Simulation summary

r²SCAN run on PtRhCoTi [Pmmm] (remark: metallic, and in good metals electrons carry most of the heat) finished: K/μ = 1.94, P-wave velocity VP = 5.53 km s⁻¹, shear sound velocity = 3.05 km s⁻¹, average acoustic velocity = 3.40 km s⁻¹, TD = 423 K, minimum lattice thermal conductivity κ_min = 1.1 W m-1 K-1
r²SCAN run on Al3Ni2CoHf3 [P-62m] (remark: metallic, and in good metals electrons carry most of the heat) finished: K/μ = 2.33, P-wave velocity VP = 5.12 km s⁻¹, shear sound velocity = 2.68 km s⁻¹, average acoustic velocity = 2.99 km s⁻¹, TD = 358 K, minimum lattice thermal conductivity κ_min = 0.94 W m-1 K-1
r2SCAN+rVV10 run on IrPtTe6 [R-3] (remark: metallic, and in good metals electrons carry most of the heat) finished: K/μ = 2.19, P-wave velocity VP = 3.68 km s⁻¹, shear sound velocity = 1.96 km s⁻¹, average acoustic velocity = 2.19 km s⁻¹, TD = 223 K, minimum lattice thermal conductivity κ_min = 0.49 W m-1 K-1
r²SCAN run on Mg4GeS6 [Cc] finished: K/μ = 1.92, P-wave velocity VP = 5.16 km s⁻¹, shear sound velocity = 2.86 km s⁻¹, average acoustic velocity = 3.19 km s⁻¹, TD = 338 K, minimum lattice thermal conductivity κ_min = 0.77 W m-1 K-1
r2SCAN+rVV10 run on C10H12ClNO2 [P-1] finished: K/μ = 2.11, P-wave velocity VP = 3.62 km s⁻¹, shear sound velocity = 1.95 km s⁻¹, average acoustic velocity = 2.18 km s⁻¹, TD = 308 K, minimum lattice thermal conductivity κ_min = 0.95 W m-1 K-1
r²SCAN run on Ga2BaO4 [P63] finished: K/μ = 2.22, P-wave velocity VP = 4.99 km s⁻¹, shear sound velocity = 2.65 km s⁻¹, average acoustic velocity = 2.96 km s⁻¹, TD = 352 K, minimum lattice thermal conductivity κ_min = 0.91 W m-1 K-1
r²SCAN run on Fe4YSi2 [Pnnm] (remark: metallic, and in good metals electrons carry most of the heat) finished: K/μ = 1.78, P-wave velocity VP = 6.20 km s⁻¹, shear sound velocity = 3.51 km s⁻¹, average acoustic velocity = 3.91 km s⁻¹, TD = 480 K, minimum lattice thermal conductivity κ_min = 1.3 W m-1 K-1
r2SCAN+rVV10 run on GeAsTe2 [Pmmm] (remark: metallic, and in good metals electrons carry most of the heat) finished: K/μ = 2.31, P-wave velocity VP = 3.84 km s⁻¹, shear sound velocity = 2.01 km s⁻¹, average acoustic velocity = 2.25 km s⁻¹, TD = 227 K, minimum lattice thermal conductivity κ_min = 0.50 W m-1 K-1
r²SCAN run on Zn5Au6Cu [Cmmm] (remark: metallic, and in good metals electrons carry most of the heat) finished: K/μ = 6.80, P-wave velocity VP = 3.43 km s⁻¹, shear sound velocity = 1.20 km s⁻¹, average acoustic velocity = 1.37 km s⁻¹, TD = 164 K, minimum lattice thermal conductivity κ_min = 0.52 W m-1 K-1
r²SCAN run on AgRh4Sc5 [P4/mmm] (remark: metallic, and in good metals electrons carry most of the heat) finished: K/μ = 2.36, P-wave velocity VP = 5.32 km s⁻¹, shear sound velocity = 2.77 km s⁻¹, average acoustic velocity = 3.10 km s⁻¹, TD = 357 K, minimum lattice thermal conductivity κ_min = 0.91 W m-1 K-1
r²SCAN run on fluorite-type AmO2 finished: K/μ = 2.74, P-wave velocity VP = 4.94 km s⁻¹, shear sound velocity = 2.45 km s⁻¹, average acoustic velocity = 2.75 km s⁻¹, TD = 348 K, minimum lattice thermal conductivity κ_min = 0.99 W m-1 K-1
r²SCAN run on ordered Ba1.5Ca0.5Si [Ibam] finished: K/μ = 1.65, P-wave velocity VP = 3.25 km s⁻¹, shear sound velocity = 1.88 km s⁻¹, average acoustic velocity = 2.09 km s⁻¹, TD = 186 K, minimum lattice thermal conductivity κ_min = 0.35 W m-1 K-1
r²SCAN run on GaIn2Sc [P4/mmm] (remark: metallic, and in good metals electrons carry most of the heat) finished: K/μ = 2.51, P-wave velocity VP = 3.95 km s⁻¹, shear sound velocity = 2.01 km s⁻¹, average acoustic velocity = 2.26 km s⁻¹, TD = 244 K, minimum lattice thermal conductivity κ_min = 0.59 W m-1 K-1
r²SCAN run on PdKF6 [R-3m] (remark: metallic, and in good metals electrons carry most of the heat) finished: K/μ = 2.22, P-wave velocity VP = 3.28 km s⁻¹, shear sound velocity = 1.74 km s⁻¹, average acoustic velocity = 1.95 km s⁻¹, TD = 238 K, minimum lattice thermal conductivity κ_min = 0.63 W m-1 K-1
r²SCAN run on Cu3P4O14 [P21/c] finished: K/μ = 1.11, P-wave velocity VP = 4.93 km s⁻¹, shear sound velocity = 3.15 km s⁻¹, average acoustic velocity = 3.46 km s⁻¹, TD = 447 K, minimum lattice thermal conductivity κ_min = 1.2 W m-1 K-1
r²SCAN run on WCdSr2O6 [P21/c] finished: K/μ = 2.47, P-wave velocity VP = 5.52 km s⁻¹, shear sound velocity = 2.83 km s⁻¹, average acoustic velocity = 3.17 km s⁻¹, TD = 395 K, minimum lattice thermal conductivity κ_min = 1.1 W m-1 K-1
r²SCAN run on ZnCo3V2 [P4/mmm] (remark: metallic, and in good metals electrons carry most of the heat) finished: K/μ = 1.95, P-wave velocity VP = 6.30 km s⁻¹, shear sound velocity = 3.48 km s⁻¹, average acoustic velocity = 3.87 km s⁻¹, TD = 506 K, minimum lattice thermal conductivity κ_min = 1.4 W m-1 K-1
r²SCAN run on ordered CuGa0.5Al0.5S2 [I-42m] finished: K/μ = 2.32, P-wave velocity VP = 5.92 km s⁻¹, shear sound velocity = 3.10 km s⁻¹, average acoustic velocity = 3.47 km s⁻¹, TD = 391 K, minimum lattice thermal conductivity κ_min = 0.97 W m-1 K-1
r²SCAN run on W3CrB4 [Amm2] (remark: metallic, and in good metals electrons carry most of the heat) finished: K/μ = 1.55, P-wave velocity VP = 6.67 km s⁻¹, shear sound velocity = 3.93 km s⁻¹, average acoustic velocity = 4.35 km s⁻¹, TD = 602 K, minimum lattice thermal conductivity κ_min = 1.7 W m-1 K-1
r²SCAN run on Sc6P5S [C2/m] (remark: metallic, and in good metals electrons carry most of the heat) finished: K/μ = 1.40, P-wave velocity VP = 7.71 km s⁻¹, shear sound velocity = 4.66 km s⁻¹, average acoustic velocity = 5.16 km s⁻¹, TD = 579 K, minimum lattice thermal conductivity κ_min = 1.3 W m-1 K-1
r²SCAN run on Sn2PtY2 [C2/m] (remark: metallic, and in good metals electrons carry most of the heat) finished: K/μ = 2.15, P-wave velocity VP = 4.17 km s⁻¹, shear sound velocity = 2.23 km s⁻¹, average acoustic velocity = 2.50 km s⁻¹, TD = 257 K, minimum lattice thermal conductivity κ_min = 0.57 W m-1 K-1
r²SCAN run on ZnY2Si3 [Imm2] (remark: metallic, and in good metals electrons carry most of the heat) finished: K/μ = 1.47, P-wave velocity VP = 6.19 km s⁻¹, shear sound velocity = 3.70 km s⁻¹, average acoustic velocity = 4.09 km s⁻¹, TD = 456 K, minimum lattice thermal conductivity κ_min = 1.1 W m-1 K-1
r²SCAN run on CuAgCaF6 [P-31c] finished: K/μ = 3.21, P-wave velocity VP = 4.31 km s⁻¹, shear sound velocity = 2.02 km s⁻¹, average acoustic velocity = 2.27 km s⁻¹, TD = 282 K, minimum lattice thermal conductivity κ_min = 0.81 W m-1 K-1
r²SCAN run on C36 Laves phase Zn2Hf (remark: metallic, and in good metals electrons carry most of the heat) finished: K/μ = 1.62, P-wave velocity VP = 4.59 km s⁻¹, shear sound velocity = 2.67 km s⁻¹, average acoustic velocity = 2.96 km s⁻¹, TD = 349 K, minimum lattice thermal conductivity κ_min = 0.87 W m-1 K-1; vs lab value: Zn2Hf (Fd-3m): Debye temperature = 289 K (calorimetric, low-temperature thermal measurement)